{"compound": "Ti10Ga6C", "space_group": "P-31m", "system": "substitutional germanium on the gallium site, 1 in 18", "method": "BEEF-vdW", "remark": "doubtful: it includes the strain energy of another functional's geometry", "energy of substitution [eV]": -0.71}
{"compound": "Mg6TeSe5", "space_group": "C2/m", "method": "PET-OMat-S (machine-learned potential)", "volume per atom [Å³/atom]": 21.9}
{"compound": "AgCdInSe3", "space_group": "Cm", "system": "(010) surface, 4.3 Å film", "method": "HSE12s", "ionization potential (IP) [eV]": 6.14}
{"compound": "Zn8S6TeSe", "space_group": "Pm", "method": "r²SCAN", "E_form [eV/atom]": -0.88}
{"compound": "Ga3B3NAs5", "space_group": "P2", "method": "r2SCAN+rVV10", "calculated HOMO-LUMO gap [eV]": 0.134}
{"compound": "La6Ir2PtNi", "space_group": "R3", "method": "HISS", "N(E) within ~0.4 eV of EF [states/eV per atom]": 0.601}
{"compound": "Pt2Cu3(001) slab", "space_group": "P4_2/m", "system": "7.6 Å film", "method": "GGA-PBEsol", "calculated energy band gap [eV]": 0.00}
{"compound": "WRu2Ga", "space_group": "P4/mmm", "method": "GGA-PBEsol", "lowest zone-centre optic mode frequency (negative when imaginary) [cm⁻¹]": 156.9}
{"compound": "rhombohedral barium bismuthate", "system": "substitutional manganese on the bismuth site (site 2 of 2), 1 in 6", "method": "r²SCAN", "energy of substitution [eV]": -2.25}
{"compound": "Mg3Zn3S5Se", "space_group": "Cm", "system": "(010) surface, 17.7 Å film", "method": "GGA-PBEsol", "γ_surf [J/m2]": 0.58}
{"compound": "HgAsP(11-20) slab", "space_group": "P3m1", "system": "5.2 Å film", "method": "GGA-PBEsol", "ionization potential (IP) [eV]": 4.71}
{"compound": "AgCu2", "space_group": "P3_112", "method": "r2SCAN+SOC", "remark": "doubtful: it includes the strain energy of another functional's geometry", "E_form [eV/atom]": 0.12}
{"compound": "MgMn2O8", "space_group": "P-3m1", "system": "freestanding sheet, 3 layers", "method": "LDA+U", "electron affinity (EA) [eV]": 6.74}
{"compound": "2H-MoSSe", "space_group": "P6_3mc", "system": "freestanding sheet, 1 layer", "method": "r2SCAN+D3(BJ)", "average nearest-neighbor distance ⟨dNN⟩ [Å]": 2.447, "distance between the outermost atomic planes [Å]": 3.214, "lattice parameter along the a axis [Å]": 3.237}
{"compound": "In2TeS", "space_group": "R3m", "method": "HSE06+D3", "calculated energy band gap [eV]": 1.03}
{"compound": "Rb4O8I3Cl", "space_group": "Imm2", "method": "GGA-PBEsol", "volume per atom [Å³/atom]": 20.6}
{"compound": "HfZr2VTe8", "space_group": "P2/m", "system": "neutral missing tellurium atom (site 2 of 4), 24-atom cell", "method": "PBEsol+DMFT", "maximum dynamically screened moment of a d shell in the paramagnetic state [μ_B]": 2.147, "largest equal-time local magnetic moment of any d shell [μ_B]": 2.625}
{"compound": "V3W3Mo", "space_group": "P-1", "system": "(100) surface, 9.2 Å film", "method": "DFT-LDA", "N(E) within ~0.2 eV of EF [states/eV per atom]": 0.783}
{"compound": "Sr2Mg2SiGe", "space_group": "P4mm", "system": "neutral missing silicon atom, 24-atom cell", "method": "HSE", "N(E) within ~0.4 eV of EF [states/eV per atom]": 0.285}
{"compound": "CaCrF5", "space_group": "C2/c", "method": "MS0", "remark": "doubtful: it includes the strain energy of another functional's geometry", "E_form [eV/atom]": -3.40}
{"compound": "Sb4Se3Te3", "space_group": "Cm", "system": "substitutional phosphorus on the tellurium site (site 2 of 3), 1 in 9", "method": "HSE06+D3(BJ)", "calculated maximum bandgap in the neighbourhood of the Fermi energy [eV]": 0.274, "calculated HOMO-LUMO gap [eV]": 0.000, "experimental value": "undoped Sb2Se1.5Te1.5 (alloy): optical gap 0.09 eV (optical properties)"}
{"compound": "V7Mo2(001) slab", "space_group": "C2/m", "system": "8.5 Å film", "method": "SCAN+rVV10", "work function Φ [eV]": 3.84}
{"compound": "L12 TiIr3", "space_group": "Pm-3m", "method": "OFR2", "volume per atom [Å³/atom]": 14.2, "experimental value": "volume 14.36 Å³/atom (diffraction)"}
{"compound": "Ca2SnO4", "space_group": "Pbam", "system": "(100) surface, 5.7 Å film", "method": "HSE12s", "ionization potential (IP) [eV]": 6.41}